Calculated properties

* SnTiF8, 2D slab, biaxial in-plane strain ε = +1%: PET-MAD-S 1.6 (machine-learned potential) E_strain 2.225 meV atom⁻¹, average in-plane stress (tensile positive) 1.085 N/m
* FeAuTe2 [P-3m1, No. 164]: DFT (LDA) (remark: doubtful: it includes the strain energy of another functional's geometry) enthalpy of formation 0.10 eV/atom
* hcp Al: DFT-PBEsol lowest optical phonon frequency at Γ (imaginary shown as negative) 140.8 1/cm
* hexagonal Ni2In [P63/mmc]: optB88-vdW (remark: doubtful) DOS within ~0.2 eV of E_F 0.641 states/eV per atom
* B2 GaNi [Pm-3m, No. 221], -1% isotropic strain within the (110) plane: revTPSS mean atomic volume 11.6 Å³ per atom [observed: unstrained GaNi (Pm-3m): volume 12.09 Å³/atom (diffraction)]
* CuIr [P4/mmm, No. 123]: MACE-MPA-0 (machine-learned potential) incompressibility 217 GPa
* Al3B5N8 [Imm2, No. 44], external pressure of 3 GPa: PBE+D3(BJ) mean atomic volume 8.6 Å³ per atom
* SiGeN2O [P2_1, No. 4], +2% biaxial strain in (100), no Poisson relaxation: DFT-PBEsol m_e* 0.41 m₀